TiMo3C4 (R-3m) by r²SCAN -> total magnetic moment per atom 0.00 μB per atom
CK3O3RbSSe (No. 156) by r²SCAN -> formation energy -1.55 eV atom⁻¹
La5RuTl2 (Pbam), (100) surface by r²SCAN -> surface energy per unit area 0.69 J/m2
F2V (No. 164) by r²SCAN+rVV10 -> total magnetic moment per atom 0.00 μB per atom
Cu2Zn (No. 225) by r²SCAN -> total magnetic moment per atom 0.00 μB per atom
Y3Sc(OH)12 (Pm) by r²SCAN+rVV10 -> shear modulus 34 GPa, modulus of elasticity 92 GPa
Hf3Te5 (No. 15) by r²SCAN+rVV10 -> crystallographic density D_x 8.51 g cm⁻³, energy relative to the most stable decomposition products 0 meV/atom, cohesive energy (E_coh) 5.02 eV atom⁻¹, density of states at the Fermi level 0.45 per eV per atom
AlCa2W (No. 51) by r²SCAN -> mean atomic volume 29.2 Å³ per atom
BaCo2O3 (No. 141) by HSE06 -> calculated minimum direct energy gap 3.08 eV
Br2CoFLi (No. 38) by r²SCAN+U -> crystallographic density D_x 4.10 g cm⁻³, energy relative to the most stable decomposition products 255 meV/atom
Sc2SiTe5 (P-1), no spin by r²SCAN+rVV10 -> crystallographic density D_x 5.14 g cm⁻³, cohesive energy (E_coh) 4.13 eV atom⁻¹
CoFe2Pd (No. 225) by r²SCAN -> mean atomic volume 12.8 Å³ per atom
VMnFeGa (F-43m) by r²SCAN -> mean atomic volume 13.3 Å³ per atom
TeSe2 (P31) by G0W0 from HSE06 with spin-orbit coupling -> E_inv (G0W0, negative for inverted bands) 1.20 eV
layered hexagonal AlN by r²SCAN -> formation energy -1.52 eV atom⁻¹; vs expt.: AlN (P63mc): formation enthalpy = -318 kJ/mol (298 K, Kubaschewski thermochemical tables)
AgAlO2 (P6/mmm) by r²SCAN -> crystallographic density D_x 4.43 g cm⁻³, cohesive energy (E_coh) 5.04 eV atom⁻¹
Fe2GeN4Zn (No. 166) by r²SCAN -> mean atomic volume 10.3 Å³ per atom
Li4Be3O5 (Imm2) by r²SCAN -> total magnetic moment per atom 0.00 μB per atom
As4Rh (No. 23) by r²SCAN+rVV10 -> crystallographic density D_x 6.54 g cm⁻³, energy relative to the most stable decomposition products 44 meV/atom, cohesive energy (E_coh) 3.97 eV atom⁻¹, density of states at the Fermi level 0.01 per eV per atom
Ba2BiCoO6 (No. 139) by r²SCAN -> formation energy -1.95 eV atom⁻¹
BaBi2CdIn (No. 194) by r²SCAN with spin-orbit coupling -> electronic band gap (r2SCAN meta-GGA, SOC included) 0.00 eV
Se (No. 148) by r²SCAN+rVV10 -> formation energy 0.02 eV atom⁻¹; vs expt.: Se (amorphous, vitreous): formation enthalpy = 0.0518 eV/atom (298 K)
Mg6CoRu3 (R32) by r²SCAN -> total magnetic moment per atom 0.00 μB per atom
Cu3Nd2O6 (No. 12) by r²SCAN+U -> formation energy -2.09 eV atom⁻¹
Ca5P3 (No. 62), (110)-oriented surface by r²SCAN+rVV10 -> surface energy per unit area 0.90 J/m2
BTa3 (No. 47) by r²SCAN -> crystallographic density D_x 15.66 g cm⁻³, energy relative to the most stable decomposition products 27 meV/atom, cohesive energy (E_coh) 7.95 eV atom⁻¹, density of states at the Fermi level 0.65 per eV per atom
FeLiO7P2 (No. 2) by r²SCAN -> maximum on-site magnetic moment 3.75 μ_B, magnetization 0.00 T, energy change from FM to the most stable non-FM ordering -19 meV per magnetic atom; vs expt.: FeLiO7P2 (P21): ordered moment = 4.6 μB (for Fe, at 1.5 K)
Cu5FeO13Sc6 (No. 156) by r²SCAN+U -> maximum on-site magnetic moment 4.04 μ_B, magnetization 0.00 T, energy change from FM to the most stable non-FM ordering -24 meV per magnetic atom
C2Cr2Mn5Ti10 (No. 139) by r²SCAN (remark: the magnetic order is undecided) -> total magnetic moment per atom 0.00 μB per atom
H6Na2Si (No. 164) by r²SCAN -> decomposition energy per H2 released 0.03 eV per molecule, first-step weight loss due to H2 release 5.03 %
N2Ta (No. 12) by r²SCAN -> formation energy -1.08 eV atom⁻¹
La3SbSi3 (No. 63) by r²SCAN -> total magnetic moment per atom 0.00 μB per atom